Computed values

According to r2SCAN meta-GGA, Ti2CrMn [#225] has an average volume per atom of 14.1 Å³/atom.
At the r2SCAN meta-GGA level, LaTa2NbN6 [Cm] shows an average volume per atom of 13.2 Å³/atom.
According to r²SCAN+rVV10, BiGaTiS5 [#12] has an average volume per atom of 22.9 Å³/atom.
At the r2SCAN meta-GGA level, Ba2AgC [C2/m] shows an average volume per atom of 32.2 Å³/atom.
According to r²SCAN+rVV10, MoAu3P2 [P21/m] has an average volume per atom of 17.3 Å³/atom.
According to r2SCAN meta-GGA, Ba2SnMo2N4 [#4] has an average volume per atom of 20.9 Å³/atom.
At the r2SCAN meta-GGA level, BaGa3SbO5 [#4] shows an average volume per atom of 16.2 Å³/atom.
According to r²SCAN+rVV10, Gd2IrO5 [P4/ncc] has an average volume per atom of 12.7 Å³/atom.
According to r²SCAN+rVV10, Rh2Pd3Bi4 [#11] has an average volume per atom of 20.5 Å³/atom.
Experimentally, MoBr3 (Pmmn) has a volume of 28.53 Å³/atom (diffraction). At the r²SCAN+U+rVV10 level, MoBr3 [P63/mcm] shows an average volume per atom of 29.9 Å³/atom.
According to r²SCANh, ZnFeO2 [#33] has an average volume per atom of 12.0 Å³/atom.
According to r2SCAN meta-GGA, SrYPd2Bi3 [P21/m] has an average volume per atom of 27.4 Å³/atom.
According to r²SCAN+rVV10, KGaSe2 [#15] has an average volume per atom of 29.1 Å³/atom.
At the r2SCAN meta-GGA level, TaCoB [P-62m] shows an average volume per atom of 10.9 Å³/atom.
According to r2SCAN meta-GGA, ErHfZnSi2 [#63] has an average volume per atom of 18.0 Å³/atom.
At the r²SCAN+rVV10 level, Cu3AgPO2 [P1] shows an average volume per atom of 12.7 Å³/atom.
At the r²SCAN+rVV10 level, NiRh4Bi5 [#194] shows an average volume per atom of 20.4 Å³/atom.
At the r2SCAN meta-GGA level, Sc6Ni12Cu6Ga14Ge [Pm-3] shows an average volume per atom of 13.7 Å³/atom.
At the r²SCAN+rVV10 level, LaGeO2(PO4) [#14] shows an average volume per atom of 13.3 Å³/atom.
According to r2SCAN meta-GGA, LaTaCuSi [#38] has an average volume per atom of 20.3 Å³/atom.
According to r2SCAN meta-GGA, TcNi2B2 [#59] has an average volume per atom of 9.1 Å³/atom.
At the r²SCAN+U+rVV10 level, Mn2WO7 [C2/m] shows an average volume per atom of 12.0 Å³/atom.
At the r²SCAN+rVV10 level, lithium bismuthide [#194] shows an average volume per atom of 20.8 Å³/atom.
According to r²SCAN+rVV10, Cu2Hg2O5 [#88] has an average volume per atom of 12.9 Å³/atom.